| Crystal | Symmetry | System | Method | Remark | Result | expt. |
|---|---|---|---|---|---|---|
| In2Al4N3P3 | P3m1 | on the lattice of In2Al4N3As3 | DFT-PBEsol | - | electronic density of states near the Fermi level (within about 0.4 eV) 0.064 states/eV per atom | - |
| BeHgZn2S4 | R3m | - | DFT-PBEsol | - | K_0 75 GPa | - |
| Ti3Sn | Pm-3m | on the lattice of Sc3Sn | DFT (r2SCAN) | - | net magnetic moment μ 1.26 μB/atom | - |
| tiemannite (HgSe) | - | shear strain of +2.4% between the [110] and [001] directions | DFT (LDA) | - | strain energy per atom 1.127 meV atom⁻¹; shear stress 0.541 GPa | - |
| wurtzite InP | - | -1.6% isotropic strain within the (10-10) plane | hybrid DFT (HSE06) | - | cell volume per atom 25.1 Å³/atom | unstrained InP (F-43m): volume = 25.41 Å³/atom (diffraction) |
| ScFeSb | P6_3mc | spin-paired calculation | r2SCAN-L | - | calculated energy gap 0.00 eV | - |
| Ba2SiGeTe6 | P-1 | P-1 order with 0% unlike pairs | DFT-PBEsol | - | calculated energy gap 0.50 eV | - |
| ordered Zr0.75Ti0.25O2 | I-42m | - | G0W0+BSE | - | exciton binding energy (lowest direct state) 0.498 eV; E_opt (first bright exciton) 4.963 eV; real part of the complex refractive index at 589 nm with excitonic effects 2.310 | - |
| Al4Si3GeO14 | R-3m | - | MACE-MPA-0 (machine-learned potential) | - | enthalpy of formation -2.62 eV atom⁻¹ | - |
| Mg2Hg3S2Te3 | R3m | - | DFT-PBEsol | - | enthalpy of formation -0.45 eV atom⁻¹ | - |
| YNi4B | P6/mmm | +0.5% biaxial strain in the (0001) plane | DFT (r2SCAN) | - | unit cell dimension a 4.975 angstrom; lattice parameter c 6.857 angstrom; ρ 7.558 g/cm^3; average nearest-neighbour interatomic distance 2.238 angstrom; minimum first-shell coordination distance d_min of B 2.023 angstrom; first-shell B bond distance (max.) 2.023 angstrom | - |
| Sc3RhCu2Al3 | P-62m | - | AM05 | - | enthalpy of formation -0.56 eV atom⁻¹ | - |
| SrMnSb2 | P4/nmm | - | HISS | - | net magnetic moment μ 0.00 μB/atom | - |
| CrCoCuIn | P4/nmm | - | r2SCAN-L | doubtful: it includes the strain energy of another functional's geometry | enthalpy of formation 0.17 eV atom⁻¹ | - |
| Ca2MnSbO6 | C2/m | +2.4% shear strain between [001] and [010] | DFT (LDA) | not the ground state | largest local magnetic moment (spin contribution) 3.768 Bohr magnetons | - |
| Cs2Ba2PAs | P4mm | - | DFT (r2SCAN) | - | K_0 16 GPa | - |
| PbMnWO6 | P312 | spins parallel | vdW-DF2 | - | largest local magnetic moment (spin contribution) 2.625 Bohr magnetons | - |
| HfTiAsSb | P6_3mc | - | DFT-PBEsol | - | cell volume per atom 20.4 Å³/atom | - |
| Sc6RuTe2 | P-62m | [1-100] axis strained uniaxially by -2.25% | DFT (r2SCAN) | - | strain energy per atom -1.260 meV atom⁻¹; uniaxial stress (+ tensile, − compressive) -1.023 GPa | - |
| In4AlN3As2 | Cm | [010] axis strained uniaxially by +2% | TM | - | electronic density of states near the Fermi level (within about 0.2 eV) 0.061 states/eV per atom | - |
| Ge3Si2C | Cm | +2% isotropic strain within the (001) plane | DFT (r2SCAN) | - | unit cell dimension a 12.52 angstrom; b lattice parameter 3.700 angstrom; lattice parameter c 5.185 angstrom; ρ 4.380 g/cm^3; average nearest-neighbour interatomic distance 2.155 angstrom; minimum first-shell coordination distance d_min of C 2.025 angstrom | - |
| RbYbBr3 | Pm-3m | - | hybrid DFT (HSE06) | - | cell volume per atom 36.3 Å³/atom | - |
| Sc6O | P-31m | - | MACE-MPA-0 (machine-learned potential) | - | cell volume per atom 20.7 Å³/atom | - |
| orthorhombic BeSiN2 | Pna2_1 | -1% isotropic strain within the (010) plane | hybrid DFT (HSE06) | - | calculated minimum vertical band gap 6.704 eV; directional harmonic mean hole mass ⟨1/m_h*⟩⁻¹ 0.722 m0; strain energy per atom 3.104 meV atom⁻¹; average in-plane normal stress (+ tensile, − compressive) -5.873 GPa | - |
| Ni2AgCu3Al2 | R3m | - | SevenNet-l3i5 (machine-learned potential) | - | cell volume per atom 12.8 Å³/atom | - |
| Cu3AuSn6 | R-3m | [0001] axis strained uniaxially by -2% | hybrid DFT (HSE06) | - | cell volume per atom 21.6 Å³/atom | - |
| SnPb2STe2 | C2/m | - | MACE-MPA-0 (machine-learned potential) | - | cell volume per atom 31.9 Å³/atom | - |
| NbCu2CoAl2 | Pmma | - | DFT (r2SCAN) | - | electronic density of states near the Fermi level (within about 0.4 eV) 0.539 states/eV per atom | - |
| Hf2V3Rh | R-3m | - | BLYP | - | enthalpy of formation -0.35 eV atom⁻¹ | - |
| NiAgAs | F-43m | - | PET-OMat-S (machine-learned potential) | - | G_VRH 7.77 GPa; Young's modulus (Voigt–Reuss–Hill average) 22.74 GPa; single-crystal elastic constant C11 133.6 GPa; single-crystal elastic constant C12 93.68 GPa; single-crystal elastic constant C44 3.62 GPa; Poisson's ratio (Voigt–Reuss–Hill average) 0.465 | - |
| Cu4Cl2IBr | I-4 | - | DFT-PBEsol | - | calculated energy gap 0.65 eV | - |
| GaInPAs | Pmm2 | at 1 GPa | hybrid DFT (HSE06) | - | cell volume per atom 23.8 Å³/atom | - |